{"compound": "monoclinic TaOBr3", "space_group": "C2/m", "method": "r2SCAN+D3(BJ)", "mean distance between the tantalum site and the 3 closest atoms [Å]": 2.027}
{"compound": "rhombohedral ordered Mg0.8Zn0.2S0.4Te0.6", "space_group": "R3m", "method": "PET-OMat-S (machine-learned potential)", "formation energy per atom [eV atom⁻¹]": -0.96}
{"compound": "trigonal SrGaGeH", "space_group": "P3m1", "method": "PET-OMat-S+D3(BJ) (machine-learned potential)", "mean atomic volume [Å3/atom]": 18.7}
{"compound": "monoclinic ordered W0.5Mo0.5S0.75Te1.25", "space_group": "Pm", "system": "+1.5% uniaxial strain along [100], other dimensions held", "method": "HSE06@PBE", "theoretical energy band gap [eV]": 1.05}
{"compound": "hexagonal ZrN", "space_group": "P6_3/mmc", "system": "+0.5% uniaxial strain along [0001]", "method": "DFT-PBEsol", "minimum optical phonon frequency ω_min at the Γ point (imaginary modes negative) [cm^-1]": 178.0}
{"compound": "monoclinic Si2CO6", "space_group": "C2", "system": "-0.5% biaxial strain in the (001) plane", "method": "DFT (LDA)", "distance from O to its farthest first-shell neighbor [Å]": 1.609, "strain perpendicular to the (001) plane [%]": 0.293}
{"compound": "monoclinic Fe2CoNi", "space_group": "P2/m", "method": "DFT-PBEsol", "mean atomic volume [Å3/atom]": 10.8}
{"compound": "orthorhombic ErGd2Ni3Ga8", "space_group": "Immm", "method": "PBE+U", "mean atomic volume [Å3/atom]": 17.5}
{"compound": "monoclinic ordered InP0.25As0.5Sb0.25", "space_group": "Pm", "method": "DFT-PBE", "minimum optical phonon frequency ω_min at the Γ point (imaginary modes negative) [cm^-1]": 40.26}
{"compound": "trigonal Zn3SeTe2", "space_group": "P3m1", "system": "-1% biaxial strain in the (0001) plane", "method": "DFT-PBEsol", "theoretical energy band gap [eV]": 0.60}
{"compound": "Sc3In2N5", "space_group": "I4/mmm", "system": "+1.5% uniaxial strain along [001]", "method": "DFT (r2SCAN)", "electron band mass [m₀]": 0.34}
{"compound": "orthorhombic ZrSiO4", "space_group": "Cmmm", "system": "at 12 GPa", "method": "rigid-ion Morse (force field)", "remark": "without LO-TO splitting", "highest phonon wavenumber at q = 0 (without LO–TO splitting) [cm^-1]": 1040, "lab value": "ZrSiO4 (zircon, tetragonal, I41/amd) at ambient pressure: highest zone-centre phonon 1008 cm⁻¹ (Raman spectroscopy)"}
{"compound": "orthorhombic NbWMo2S8", "space_group": "Imm2", "system": "-0.5% biaxial strain in the (010) plane", "method": "r2SCAN+D3(BJ)", "mean atomic volume [Å3/atom]": 18.1}
{"compound": "orthorhombic ordered Sn0.5Si0.5O2", "space_group": "Cmmm", "system": "+6.75% shear strain between [100] and [010]", "method": "rigid-ion Morse (force field)", "remark": "without LO-TO splitting", "highest phonon wavenumber at q = 0 (without LO–TO splitting) [cm^-1]": 939}
{"compound": "TiNbAl6", "space_group": "P4/mmm", "method": "PET-MAD-S 1.6 (machine-learned potential)", "second-order elastic constant C44 [GPa]": 101.4, "isotropic Poisson ratio (VRH)": 0.171, "vL (polycrystal) [km/s]": 7.639, "transverse elastic wave velocity in the polycrystal [km/s]": 4.814, "θD from elastic constants [K]": 630.0}
{"compound": "hexagonal Ca3VCAs2", "space_group": "P-6m2", "method": "DFT-PBE", "remark": "doubtful: the run may have ended in a false, metastable or unconverged electronic or spin state", "average DOS within approximately ±0.2 eV of the Fermi level [states/eV per atom]": 0.941, "maximum local spin moment [Bohr magnetons]": 0.000}
{"compound": "tetragonal ordered Ba0.5Sr0.5ZrO3", "space_group": "P4/mmm", "method": "DFT-PBE", "formation energy per atom [eV atom⁻¹]": -3.28}
{"compound": "Na2CO3", "space_group": "C2/m", "method": "DFT (r2SCAN)", "remark": "doubtful", "directionally averaged hole effective mass (harmonic mean) [m₀]": 2.983}
{"compound": "rhombohedral AgNbS3", "space_group": "R3", "system": "R3 order with 50% unlike pairs", "method": "DFT-PBEsol", "formation energy per atom [eV atom⁻¹]": -0.59}
{"compound": "monoclinic Sr2AlTaSe6", "space_group": "C2/m", "method": "MACE-MPA-0 (machine-learned potential)", "mean atomic volume [Å3/atom]": 25.5}
{"compound": "orthorhombic Mo3NbC3Si", "space_group": "Immm", "method": "LAK", "theoretical energy band gap [eV]": 0.00}
{"compound": "hexagonal Mg2Hf3O8", "space_group": "P6_3mc", "method": "SevenNet-l3i5 (machine-learned potential)", "remark": "without LO-TO splitting", "highest phonon wavenumber at q = 0 (without LO–TO splitting) [cm^-1]": 653}
{"compound": "trigonal ordered Ge0.25Si0.75C", "space_group": "P3m1", "system": "at 10 GPa", "method": "DFT-PBE", "ΔV/V [%]": -4.638}
{"compound": "ordered InSe0.5S0.5", "system": "2D form, +1% biaxial strain in its plane", "method": "LAK", "remark": "doubtful", "electron affinity χ [eV]": 4.47}
{"compound": "CaF2-type PtAl2", "method": "DFT (r2SCAN)", "average DOS within approximately ±0.2 eV of the Fermi level [states/eV per atom]": 0.374, "average band velocity magnitude at EF [10⁵ m/s]": 10.39, "arithmetic mean of the Voigt and Reuss shear moduli [GPa]": 44.80, "Young's modulus (Voigt–Reuss–Hill average) [GPa]": 121.7, "second-order elastic constant C11 [GPa]": 192.8, "second-order elastic constant C12 [GPa]": 118.4}
{"compound": "rhombohedral ordered Sn0.5Ge0.5", "space_group": "R3m", "method": "DFT-PBEsol", "average DOS within approximately ±0.2 eV of the Fermi level [states/eV per atom]": 0.166}
{"compound": "Ga3AlN4", "space_group": "Pm", "system": "Pm order with 33% unlike pairs", "method": "GFN1-xTB (tight binding)", "total energy minus that of the Pm configuration in which 38% of pairs are unlike [meV/atom]": 1.284}
{"compound": "ZrTi3O8", "space_group": "C222", "system": "-1.2% biaxial strain in the (100) plane", "method": "DFT-PBEsol", "mean atomic volume [Å3/atom]": 11.9}
{"compound": "monoclinic CuAlSSe", "space_group": "Cc", "method": "DFT-PBEsol", "mean atomic volume [Å3/atom]": 19.7}
{"compound": "CsKSnCl6", "space_group": "P42/mmc", "method": "DFT (LDA)", "remark": "doubtful: it includes the strain energy of another functional's geometry", "relative energy vs. F-43m ordering [meV/atom]": -2.158}
{"compound": "trigonal TaNbCN", "space_group": "P3m1", "method": "DFT-PBEsol", "average DOS within approximately ±0.2 eV of the Fermi level [states/eV per atom]": 0.397, "average band velocity magnitude at EF [10⁵ m/s]": 4.621}
{"compound": "orthorhombic LiYInP2", "space_group": "Pmmm", "system": "on the lattice of LiYAgP2", "method": "PBEsol+SOC", "remark": "doubtful: the k-mesh, or the interpolation on it, may be too coarse", "average DOS within approximately ±0.2 eV of the Fermi level [states/eV per atom]": 0.341}